First-principles data

Q: What does DFT (r2SCAN) give for Ag₂In (R3̄m, no. 166)?
A: The mean Fermi velocity is 12.18 10⁵ m/s, the Drude plasma energy (mean over directions) is 8.808 eV, the Drude plasma energy (in the basal plane) is 9.037 eV, the Drude plasma energy (along c) is 8.329 eV, the resistivity times mean free path, ρλ (mean over directions) is 8.703 10⁻¹⁶ Ω m² and the resistivity times mean free path, ρλ (in the basal plane) is 8.111 10⁻¹⁶ Ω m².

Q: What does DFT-PBE give for ordered Hf₀.₅Ti₀.₅N (P6̄m2, no. 187)?
A: The energy of formation is -1.58 eV/atom.

Q: What does DFT (r2SCAN) give for fcc Ir (Fm-3m)?
A: The density of states within about 0.4 eV of the Fermi level is 0.922 states/eV per atom.

Measurements on LiF (Fm-3m) at ambient pressure find a band gap of 13.7 eV (single crystal, direct).
Q: What does DFT-PBEsol give for LiF (at 15 GPa)?
A: The calculated smallest direct gap is 10.54 eV.

Task: estimate the DFT (r2SCAN) result for antiperovskite Sc₃InC (Pm3̄m, no. 221).
Answer: energy of formation -0.86 eV/atom

Q: What does DFT-PBE give for bcc Li ((111)-plane biaxial strain: -2.25%)?
A: The resistivity times mean free path, ρλ (in the basal plane) is 9.148 10⁻¹⁶ Ω m² and the resistivity times mean free path, ρλ (along c) is 9.303 10⁻¹⁶ Ω m².

In experiments on GeSe (Pnma), the thermal conductivity is 1.57 W/(m K) (polycrystal, 94% dense, 300 K, laser flash).
Q: What does PET-OMAD-S (machine-learned potential) give for rhombohedral GeSe?
A: The mean lattice thermal conductivity at 300 K is 4.223 W/(m K), the lattice thermal conductivity across the c axis at 300 K is 4.514 W/(m K), the lattice thermal conductivity along the c axis at 300 K is 3.643 W/(m K) and the mean lattice thermal conductivity at 300 K with a single isotope of each element is 4.353 W/(m K).

Q: What does DFT-PBEsol give for B1 CaSe (at 1 GPa)?
A: The volume is 24.8 Å³/atom.

Q: What does GW (G0W0 from PBE) give for antifluorite K₂Se (Fm3̄m, no. 225)?
A: The calculated band gap is 3.80 eV.

As measured, unstrained InP (F-43m) has a density of 4.8 g/cm³ (given as specific gravity). As measured, unstrained InP (zincblende, F-43m) has a = 5.869 Å (table headed low temperature).
Task: estimate the DFT-PBEsol result for InP (-1% [111] uniaxial strain).
Answer: lattice constant a 5.864 Å, density 4.804 g/cm³, mean distance to the nearest neighbour 2.533 Å, shortest distance from P to its first shell of neighbours 2.533 Å, longest distance from P to its first shell of neighbours 2.541 Å and mean transverse strain 0.240 %

Task: estimate the revPBE+D3 result for ordered Zn₀.₂₅Hg₀.₇₅Se (P4̄3m, no. 215).
Answer: volume 26.6 Å³/atom

Task: estimate the PET-OMAD-S (machine-learned potential) result for LaIrSi3 (I4mm).
Answer: bulk modulus 123 GPa

Q: What does PBE+D3(BJ) give for ordered Na₀.₇₅Li₀.₂₅Cl (Pm3̄m, no. 221)?
A: The volume is 20.5 Å³/atom.

Task: estimate the SCAN result for Hf3TiNi4Sn4 (P-43m) (remark: doubtful: it includes the strain energy of another functional's geometry).
Answer: energy of formation -0.73 eV/atom

Task: estimate the HSE06@PBE result for ordered In₀.₇₅Al₀.₂₅As (P4̄m2, no. 115).
Answer: calculated band gap 0.80 eV

Task: estimate the DFT-PBEsol result for TaAl₂ (P6/mmm, no. 191).
Answer: density of states within about 0.2 eV of the Fermi level 0.638 states/eV per atom, mean Fermi velocity 4.065 10⁵ m/s, shear modulus (Hill average) 53.16 GPa, Young's modulus (Hill average) 142.3 GPa, elastic constant C11 186.4 GPa and elastic constant C12 143.1 GPa